[r2SCAN] CuGaSSe [P3m1]: mean atomic volume = 20.5 Å3/atom
[rev-vdW-DF2] ordered In0.75Ga0.25Se [P3m1]: mean atomic volume = 28.7 Å3/atom
[PBEsol] Hf2N2O [P2/c]: mean atomic volume = 12.2 Å3/atom
[PBE+D3(BJ)] HfSSe [P3m1], P3m1 ordering, 50% unlike pairs: mean atomic volume = 22.9 Å3/atom
[LAK] B2 IrAl [Pm-3m]: mean atomic volume = 13.5 Å3/atom
[PBEsol] VWO5 [Pmc21]: mean atomic volume = 15.6 Å3/atom
[rigid-ion Morse (force field)] Si2GeO6 [C222], +1.6% biaxial strain in the (001) plane: mean atomic volume = 15.1 Å3/atom
[PET-OMat-S (machine-learned potential)] L12 PtNi3 [Pm-3m], at 2 GPa: mean atomic volume = 12.0 Å3/atom
[MACE-MPA-0 (machine-learned potential)] Cs2LaLuS4 [C2/m]: mean atomic volume = 30.5 Å3/atom
[LDA] Y2Ag2MgSn [P3m1]: mean atomic volume = 22.4 Å3/atom
[PBEsol] Si6GeSn5 [P3m1], -1% (0001) biaxial strain: mean atomic volume = 26.4 Å3/atom
[MACE-MPA-0 (machine-learned potential)] lanthanum yttriate (LaYO3) [P3m1], -0.75% strain applied along the [1-100] axis: mean atomic volume = 15.3 Å3/atom
[r2SCAN] KTiHf2O6 [Amm2]: mean atomic volume = 13.6 Å3/atom
[PBE+D3(BJ)] trigonal elemental selenium, -1.5% strain applied along the [11-20] axis: mean atomic volume = 24.2 Å3/atom; vs measured: unstrained Se (P3121): volume = 27.26 Å³/atom (diffraction)
[PBEsol] ordered Mo0.5W0.5O3 [P4mm], +0.75% (001) biaxial strain: mean atomic volume = 14.1 Å3/atom
[PBE+D3(BJ)] ordered ReS1.5Te0.5 [P3m1]: mean atomic volume = 18.5 Å3/atom